Computed values

1. orthorhombic Ta3W13 in Amm2: r2SCAN meta-GGA unit cell dimension a 6.384 Å, lattice parameter b 9.033 Å, c-axis lattice parameter 9.040 Å, density 18.68 g/cm^3, nearest-neighbor distance averaged over all atoms 2.750 Å, average nearest-neighbor distance around Ta (CN = 8) 2.783 Å
2. ramsdellite titanium(IV) oxide, H substitutional on O (site 2 of 2), 1-in-16 replacement: r2SCAN meta-GGA unit cell dimension a 9.462 Å, lattice parameter b 2.960 Å, c-axis lattice parameter 4.926 Å, avg. dopant–NN distance (3 neighbors) 2.039 Å, change in cell volume per atom 1.444 %
3. monoclinic Ag2Ga2S3Te in C2, Sn substitutional on Ga, 1-in-8 replacement: r2SCAN meta-GGA unit cell dimension a 12.38 Å, lattice parameter b 5.839 Å, c-axis lattice parameter 6.021 Å, avg. dopant–NN distance (4 neighbors) 2.653 Å, change in cell volume per atom 2.384 %
4. Mg6PtIn2 in P31m, Ga substituting for In, 1 in 12: r2SCAN meta-GGA unit cell dimension a 8.004 Å, c-axis lattice parameter 3.396 Å, avg. dopant–NN distance (11 neighbors) 3.054 Å, change in cell volume per atom -0.810 %
5. orthorhombic Ca2IrRhGe4 in Amm2, Bi substitutional on Ge (next to 1 Ge, 2 Ir and 1 Rh), 1-in-16 replacement: r2SCAN meta-GGA unit cell dimension a 6.983 Å, lattice parameter b 4.112 Å, c-axis lattice parameter 10.82 Å, avg. dopant–NN distance (4 neighbors) 2.843 Å, change in cell volume per atom 2.260 %
6. monoclinic NiBF5 in C2/c: r2SCAN meta-GGA (remark: not the ground state) unit cell dimension a 7.328 Å, lattice parameter b 7.042 Å, c-axis lattice parameter 7.165 Å
7. monoclinic NaAlPO4F in C2/c, Ge substitutional on P, 1-in-4 replacement: HSE06 hybrid DFT unit cell dimension a 6.510 Å, lattice parameter b 8.377 Å, c-axis lattice parameter 6.985 Å, avg. dopant–NN distance (4 neighbors) 1.740 Å, change in cell volume per atom 3.290 %
8. hexagonal tantalum disilicide, Li substitutional on Si, dopant: Li, 5.56%: r2SCAN meta-GGA unit cell dimension a 4.778 Å, c-axis lattice parameter 6.588 Å, avg. dopant–NN distance (14 neighbors) 2.830 Å, change in cell volume per atom 0.413 %
9. tetragonal V8N in P42/mnm: r2SCAN meta-GGA unit cell dimension a 8.675 Å, c-axis lattice parameter 2.962 Å, density 6.281 g/cm^3, nearest-neighbor distance averaged over all atoms 2.196 Å, min. internuclear distance 1.927 Å
10. monoclinic Hf15B3C2N10 in Cm, well-separated dopants: r2SCAN meta-GGA unit cell dimension a 10.30 Å, lattice parameter b 13.74 Å, c-axis lattice parameter 7.283 Å, shortest C–C distance 4.597 Å
11. WMnFe4 in F-43m, Bi substituting for W, 1 in 4: r2SCAN meta-GGA unit cell dimension a 6.786 Å, avg. dopant–NN distance (16 neighbors) 2.900 Å, change in cell volume per atom 3.262 %
12. ilmenite-type zinc metatitanate in R-3, Ge substitutional on O, 1-in-24 replacement: HSE06 hybrid DFT (remark: doubtful: the cells may differ in a second way, such as a distortion that only some of them made, so their differences needn't come from the stated change) unit cell dimension a 5.231 Å, c-axis lattice parameter 14.93 Å, avg. dopant–NN distance (4 neighbors) 2.326 Å, change in cell volume per atom 9.941 %
13. BaSrTe2 in R3m, As substituting for Te (site 2 of 2), 1 in 14: r2SCAN meta-GGA unit cell dimension a 4.738 Å, c-axis lattice parameter 24.99 Å, avg. dopant–NN distance (6 neighbors) 3.391 Å, change in cell volume per atom -0.893 %
14. tetragonal Fe2ZnAl in I-4m2, Ag substitutional on Zn, 1-in-9 replacement: r2SCAN meta-GGA unit cell dimension a 3.674 Å, c-axis lattice parameter 7.613 Å, avg. dopant–NN distance (12 neighbors) 2.666 Å, change in cell volume per atom 1.069 %
15. trigonal MgCdZn4O6 in P3: r2SCAN meta-GGA unit cell dimension a 5.723 Å, c-axis lattice parameter 5.267 Å
16. chalcopyrite copper aluminum selenide, Li substitutional on Al, 1-in-8 replacement: r2SCAN meta-GGA unit cell dimension a 5.568 Å, c-axis lattice parameter 11.18 Å, avg. dopant–NN distance (4 neighbors) 2.468 Å, change in cell volume per atom 0.229 %
17. tetragonal ScHfP2 in I41/amd: r2SCAN meta-GGA unit cell dimension a 5.252 Å, c-axis lattice parameter 10.55 Å
18. ZrIBr2 in Amm2: r2SCAN+D3(BJ) unit cell dimension a 6.362 Å, lattice parameter b 12.52 Å, c-axis lattice parameter 6.921 Å
19. trigonal ZrSn4S7Se3 in P3m1, As substitutional on Se (site 1 of 3), 1-in-9 replacement: r2SCAN+D3(BJ) unit cell dimension a 3.697 Å, c-axis lattice parameter 30.18 Å, avg. dopant–NN distance (3 neighbors) 2.707 Å, change in cell volume per atom -0.062 %
20. monoclinic TiSn3S4Se4 in Pm, Bi substitutional on Sn (site 3 of 3), 1-in-6 replacement: r2SCAN+D3(BJ) unit cell dimension a 6.460 Å, lattice parameter b 3.705 Å, c-axis lattice parameter 12.09 Å, avg. dopant–NN distance (6 neighbors) 2.745 Å, change in cell volume per atom 1.515 %
21. spinel MgV2O4 in Fd-3m: r2SCAN meta-GGA (remark: not the ground state) unit cell dimension a 8.391 Å; vs experiment: a = 8.399 Å (298 K, Rietveld refinement of powder X-ray diffraction)
22. monoclinic CsCaMnCl6 in C2: r2SCAN meta-GGA unit cell dimension a 6.978 Å, lattice parameter b 11.18 Å, c-axis lattice parameter 7.740 Å
23. tetragonal YPdZnGe2 in I-4m2, Sb substitutional on Ge, 1-in-10 replacement: r2SCAN meta-GGA unit cell dimension a 4.136 Å, c-axis lattice parameter 10.77 Å, avg. dopant–NN distance (5 neighbors) 2.686 Å, change in cell volume per atom 2.495 %
24. tetragonal K2BaPtO4 in I-4m2, Bi substitutional on Pt, 1-in-4 replacement: r2SCAN meta-GGA unit cell dimension a 6.335 Å, c-axis lattice parameter 7.086 Å, avg. dopant–NN distance (4 neighbors) 2.121 Å, change in cell volume per atom 2.398 %